Q: What does r²SCAN+rVV10 give for PbSn<sub>2</sub>ClF<sub>5</sub> (Cm)?
A: The volumetric mass density is 5.91 g/cm³, the decomposition energy (negative if stable) is 17 meV atom⁻¹ and the energy of cohesion is 4.06 eV/atom.

Q: What does DFT-PBE give for Zr4Ir6Ge7 (Im-3m)?
A: The atomic volume is 17 A^3/atom.

Task: estimate the DFT-r2SCAN result for Li<sub>2</sub>BaSi<sub>6</sub>O<sub>14</sub> (P2).
Answer: atomic volume 14 A^3/atom

Task: estimate the DFT-PBE result for FeZrCl<sub>6</sub> (P-31c).
Answer: heat of formation -1.4 eV/atom

Task: estimate the r²SCAN+U+rVV10 result for CrF<sub>2</sub> (Pbca).
Answer: atomic volume 12 A^3/atom
Measurements on CrF2 (P21/c) find a volume of 12.96 Å³/atom (diffraction).

Q: What does r²SCAN+U give for FeRuSb<sub>2</sub>O<sub>8</sub> (Imm2)?
A: The heat of formation is -1.6 eV/atom.

Q: What does r²SCAN+rVV10 give for BaAu<sub>2</sub>Se<sub>2</sub> (P4<sub>1</sub>2<sub>1</sub>2)?
A: The net magnetic moment μ is 0.0 μ_B/atom.

Task: estimate the DFT-r2SCAN result for cotunnite-type CaH<sub>2</sub> (Pnma).
Answer: calculated band gap 3.5 eV

Task: estimate the r²SCAN+U result for CsMn<sub>2</sub>V<sub>2</sub>O<sub>7</sub>Cl (Pma2).
Answer: maximum magnetic moment on an individual atom 4.14 μ_B, magnetic polarization J 0.00 T and energy change from FM to the most stable non-FM ordering -15 meV per magnetic atom

Task: estimate the DFT-r2SCAN result for La<sub>2</sub>MnFeO<sub>6</sub> (P2<sub>1</sub>/c).
Answer: calculated band gap 0.1 eV

Task: estimate the DFT-r2SCAN result for BaGdMoO<sub>4</sub> (Cmcm).
Answer: maximum magnetic moment on an individual atom 6.82 μ_B, magnetic polarization J 0.00 T and energy change from FM to the most stable non-FM ordering -212 meV per magnetic atom

Task: estimate the DFT-r2SCAN result for GdZrF7 (P21).
Answer: calculated band gap 6.5 eV

Q: What does r²SCAN+rVV10 give for CuH<sub>4</sub>BO<sub>4</sub>Cl (P4/n)?
A: The volumetric mass density is 2.84 g/cm³, the decomposition energy (negative if stable) is -1 meV atom⁻¹ and the energy of cohesion is 4.33 eV/atom.
When it is measured, the density is 2.81 g/cm³ (bandylite).

Task: estimate the DFT-PBE result for Al2V2O(BO3)3 (P321).
Answer: heat of formation -2.5 eV/atom

Task: estimate the r²SCAN+rVV10 result for GdBi<sub>3</sub>O<sub>6</sub> (C2/m).
Answer: heat of formation -1.9 eV/atom

Q: What does DFT-PBE give for Ba<sub>3</sub>MgSi<sub>2</sub> (P2<sub>1</sub>/m)?
A: The volumetric mass density is 4.12 g/cm³, the decomposition energy (negative if stable) is 41 meV atom⁻¹, the energy of cohesion is 3.04 eV/atom and the density of states at the Fermi energy is 0.098 per eV per atom.

Q: What does r²SCAN+rVV10 give for chalcopyrite NaPN<sub>2</sub> (I-42d)?
A: The atomic volume is 11 A^3/atom.
Experimentally, it has a volume of 10.78 Å³/atom (diffraction).

Q: What does DFT-r2SCAN give for ScFe<sub>6</sub>Pt<sub>6</sub> (C2/m)?
A: The volumetric mass density is 13.77 g/cm³, the decomposition energy (negative if stable) is 117 meV atom⁻¹, the energy of cohesion is 5.49 eV/atom and the density of states at the Fermi energy is 0.48 per eV per atom.

Q: What does DFT-r2SCAN give for CuFe<sub>2</sub>InTe<sub>4</sub> (I-42m)?
A: The net magnetic moment μ is 0.0 μ_B/atom.

Q: What does DFT-r2SCAN give for Ta3FeH8 (Pm-3m)?
A: The volumetric mass density is 11.59 g/cm³, the decomposition energy (negative if stable) is 85 meV atom⁻¹, the energy of cohesion is 3.98 eV/atom and the density of states at the Fermi energy is 0.28 per eV per atom.

Task: estimate the DFT-PBE result for VF<sub>3</sub> (R-3c).
Answer: atomic volume 14 A^3/atom
As measured, it has a volume of 12.95 Å³/atom (diffraction).

Task: estimate the r²SCAN+rVV10 result for LiPdPtZn (I4/mmm).
Answer: G-modulus 62 GPa and Young's modulus E 164 GPa

Task: estimate the DFT-r2SCAN result for Eu<sub>3</sub>Ga<sub>2</sub> (C2/c).
Answer: maximum magnetic moment on an individual atom 6.95 μ_B, magnetic polarization J 1.78 T, magnitude of the spin polarization at the Fermi level 30 % and energy change from FM to the most stable non-FM ordering 1 meV per magnetic atom

Task: estimate the DFT-r2SCAN result for K<sub>2</sub>NaIrF<sub>6</sub> (Fm-3m).
Answer: volumetric mass density 4.60 g/cm³, decomposition energy (negative if stable) -10 meV atom⁻¹ and energy of cohesion 4.05 eV/atom

Task: estimate the r²SCAN+rVV10 result for NaMgVO<sub>4</sub> (R-3).
Answer: calculated band gap 4.1 eV

Q: What does DFT-PBE give for CsCrI<sub>3</sub> (C2/c)?
A: The heat of formation is -0.8 eV/atom.

Q: What does DFT-HSE06 give for GaVO<sub>4</sub> (Cmcm)?
A: The calculated band gap is 4.8 eV.

Task: estimate the DFT-r2SCAN result for CrAlGe (Fdd2).
Answer: heat of formation 0.0 eV/atom

Q: What does DD-r²SCANH with spin-orbit coupling give for layered perovskite Rb<sub>2</sub>MgF<sub>4</sub>?
A: The calculated band gap is 12.3 eV.

Q: What does r²SCAN+rVV10 give for La<sub>3</sub>Cu<sub>3</sub>As<sub>4</sub> (I-43d)?
A: The atomic volume is 21 A^3/atom.

Task: estimate the r²SCAN+rVV10 result for Ta<sub>2</sub>NbBr<sub>6</sub>Cl (I4/mmm).
Answer: calculated band gap 0.4 eV

Task: estimate the DFT-PBE result for NaBiO2 (C2/c) (no spin).
Answer: heat of formation -1.4 eV/atom